At the WC level, Ag₂ClBr(0 1 0) surface [Fmm2, no. 42] (5.9 Å film) shows an ionisation energy of 5.88 eV. According to r2SCAN, GeSiC(1 1 0) surface [I4₁md, no. 109] (14.2 Å film) has an electron affinity χ of 5.00 eV. At the HSE06 level, a neutral oxygen interstitial defect (Oᵢ) in MoAl₂ [Cmcm, no. 63] (36-atom cell) shows an electronic density of states near the Fermi level (within about 0.4 eV) of 0.201 states/eV per atom. According to HSE06, cubic perovskite SrFeO3 [Pm-3m] has an electronic density of states near the Fermi level (within about 0.4 eV) of 0.080 states/eV per atom, a spin polarization around the Fermi energy of 98.44 % and a largest local magnetic moment (spin contribution) of 3.639 μB. As measured, it has an ordered moment of 2.96 μB (for Fe, at 2 K, by neutron diffraction, on a single crystal). At the HSE06 level, Ti₆Ir₇Al₁₆ [Fm3̄m, no. 225] (remark: doubtful) shows an electronic density of states near the Fermi level (within about 0.4 eV) of 0.389 states/eV per atom. At the revTPSS level, Ca₂ZrSnP₄ [P2/m, no. 10] shows an electronic density of states near the Fermi level (within about 0.4 eV) of 0.275 states/eV per atom. According to LDA, the (100) surface of Pd2Ni [C2/m] (9.8 Å film) has a magnetic moment per atom of 0.49 μB/atom. According to r2SCAN, a tin atom occupying a germanium lattice site (SnGe) in Cu₇Ge [Fm3̄m, no. 225] (1 in 4) has a lattice constant a of 7.287 Å, an avg. dopant–NN distance (12 neighbors) of 2.637 Å and a volumetric strain based on volume per atom of 1.832 %. According to HISS, Zr₆ZnN [P1̄, no. 2] has an electronic density of states near the Fermi level (within about 0.4 eV) of 0.560 states/eV per atom. According to HSE06+D3(BJ), Ga11GeSe6S6 [P31m] (close pair) has a calculated widest gap in the density of states around E_F of 1.172 eV and a calculated occupied-unoccupied gap of 1.172 eV. According to optB88-vdW, WGeAs(1 0 0) surface [C2/m, no. 12] (12.0 Å film) has a vacuum work function of 4.98 eV. According to LDA, a bismuth atom occupying a selenium lattice site (BiSe) (site 3 of 4) in CsTi₅Se₈ [C2/m, no. 12] (1 in 16) has an electronic density of states near the Fermi level (within about 0.4 eV) of 0.700 states/eV per atom.